DFT results

Task: estimate the r²SCAN result for LiV$_3$Rh$_4$Sb$_4$ (P-43m, No. 215).
Answer: volume 18.3 Å³ per atom

Task: estimate the r2SCAN+U result for Ti2WO6 (Cmmm).
Answer: volume 10.8 Å³ per atom

Task: estimate the r²SCAN result for Sc6MnNi (Imm2) (no spin).
Answer: volume 19.8 Å³ per atom

Task: estimate the r2SCAN+rVV10 result for AuRhGe$_2$S$_6$ (C2/c, No. 15).
Answer: volume 19.8 Å³ per atom

Task: estimate the r2SCAN+U result for Ba2CaCoFe2F14 (C2/c).
Answer: volume 13.6 Å³ per atom

Task: estimate the r2SCAN+U+rVV10 result for MnGeTeO$_6$ (P6$_3$22, No. 182).
Answer: volume 11.5 Å³ per atom

Task: estimate the r²SCAN result for Sc$_3$InN$_4$ (Cmmm, No. 65).
Answer: volume 11.7 Å³ per atom

Task: estimate the r²SCAN result for Ga$_2$V$_2$S$_5$ (R3m, No. 160).
Answer: volume 19.5 Å³ per atom

Task: estimate the r2SCAN+rVV10 result for Ag$_4$NiTe$_4$ (Immm, No. 71).
Answer: volume 22.0 Å³ per atom

Task: estimate the r²SCAN result for Cu$_3$GaSe$_3$ (Cm, No. 8).
Answer: volume 19.9 Å³ per atom

Q: What does r2SCAN+rVV10 give for Sc2ZrS4 (Cmmm)?
A: The volume is 19.6 Å³ per atom.

Q: What does r²SCAN give for InGeSi (I4/mmm, No. 139)?
A: The volume is 22.0 Å³ per atom.

Task: estimate the r²SCAN result for BaFe$_2$As$_2$ (I4/mmm, No. 139).
Answer: volume 21.5 Å³ per atom
Experimentally, BaFe2As2 (I4/mmm) has a volume of 20.43 Å³/atom (293 K, diffraction).

Q: What does r2SCAN+rVV10 give for Ge$_2$SeS (Pm, No. 6)?
A: The volume is 22.4 Å³ per atom.

Task: estimate the r²SCAN result for HoRh3B2 (P6/mmm).
Answer: volume 13.0 Å³ per atom

Task: estimate the r²SCAN result for Ba$_2$SiSb$_6$ (C2/m, No. 12).
Answer: volume 33.5 Å³ per atom